Simulation summary

rev-vdW-DF2 run on GeCrTe₃ (R3̄), isolated sheet, number of layers: 2 finished: highest spin moment of any atom = 3.014 Bohr magnetons
DFT-PBEsol run on Hf₅Co₄Ni (P4/mmm) (remark: doubtful) finished: highest spin moment of any atom = 0.683 Bohr magnetons
DFT-PBEsol run on TiVO₄(100) (Pmn2₁), 7.4 Å thick layer finished: highest spin moment of any atom = 0.871 Bohr magnetons
DFT-r2SCAN run on ordered Ge₀.₂₅Si₀.₇₅ (R3m), neutral vacant Ge site, +1.5% biaxial strain in the (0001) plane (cubic {111}), 28-atom supercell finished: highest spin moment of any atom = 0.153 Bohr magnetons
LAK run on InAl₂P₃ (P3m1), neutral vacant P site (next to 3 Al and 1 In), 24-atom supercell finished: highest spin moment of any atom = 0.081 Bohr magnetons
LAK run on 2H-barium manganite (P6₃/mmc) finished: highest spin moment of any atom = 2.825 Bohr magnetons; vs measured: ordered moment 1.31 μB (for Mn, 1.7 K, neutron powder diffraction)
RPBE run on YNiO3 (Pnma) finished: highest spin moment of any atom = 0.764 Bohr magnetons; vs measured: YNiO3 (monoclinic distorted perovskite, insulating state, P21/c): ordered moment 1.4 μB (powder, for Ni)
DFT-PBEsol run on cubic double perovskite strontium nickel tungstate finished: highest spin moment of any atom = 1.573 Bohr magnetons; vs measured: Sr2NiWO6 (tetragonal B-site ordered double perovskite, I4/m): ordered moment 1.9 μB (for Ni, 1.5 K, neutron powder diffraction)
HSE03 run on MnBiSbTe₄ (R3m), isolated sheet, number of layers: 2 finished: highest spin moment of any atom = 4.422 Bohr magnetons
RPBE run on VPtSi(110) (F4̄3m), 4.1 Å thick layer finished: highest spin moment of any atom = 1.402 Bohr magnetons
DFT-PBEsol run on MnFeAl2F10 (C2/m) finished: highest spin moment of any atom = 4.648 Bohr magnetons
DFT-PBE run on Cs3TeF (Pm-3m), As substituting for Te, 1 in 7 (remark: doubtful) finished: highest spin moment of any atom = 0.731 Bohr magnetons
DFT-HSE06 run on hübnerite (manganese(II) tungstate), (001) surface plane, 7.5 Å thick layer finished: highest spin moment of any atom = 4.544 Bohr magnetons
r2SCAN+D4 run on CdSbS₂Br (C2/m), neutral vacant Sb site, 30-atom supercell finished: highest spin moment of any atom = 0.100 Bohr magnetons
DFT-PBEsol run on CoCu₃ (Pm3̄m) finished: highest spin moment of any atom = 1.480 Bohr magnetons
DFT-PBE run on Ni3SO6 (R3) (remark: not the ground state) finished: highest spin moment of any atom = 1.579 Bohr magnetons
DFT-PBE run on Sr2Co2O5 (P4/mmm) finished: highest spin moment of any atom = 2.238 Bohr magnetons; vs measured: SrCoO2.5 (Ima2): ordered moment 3.12 μB (for Co, give or take 0.13, the larger of two, on the octahedral site, at 10 K, by neutron diffraction, on a powder)
DFT-PBEsol run on SrO, (001) film, about 13 Å thick, with Co for the outermost Sr finished: highest spin moment of any atom = 2.467 Bohr magnetons
DFT-r2SCAN run on rutile TiO2 (P42/mnm), neutral Ti vacancy, 24-atom cell finished: highest spin moment of any atom = 0.706 Bohr magnetons
DFT (LDA) run on ordered W₀.₅Mo₀.₅Se₂ (P3̄m1), neutral W interstitial, 36-atom supercell finished: highest spin moment of any atom = 0.000 Bohr magnetons
DFT-PBE run on FeAlF5 (Immm), (100) surface, 7.2 Å film finished: highest spin moment of any atom = 3.305 Bohr magnetons
WC run on CoAg₃ (Pm3̄m) finished: highest spin moment of any atom = 1.704 Bohr magnetons
LAK run on BiSbS₃, Pb at the Bi position in a sheet, substitution level 1/4 finished: highest spin moment of any atom = 0.138 Bohr magnetons
DFT-PBE run on InGaAlN3 (Cm), neutral Ga vacancy (site 2 of 2), 36-atom cell finished: highest spin moment of any atom = 0.435 Bohr magnetons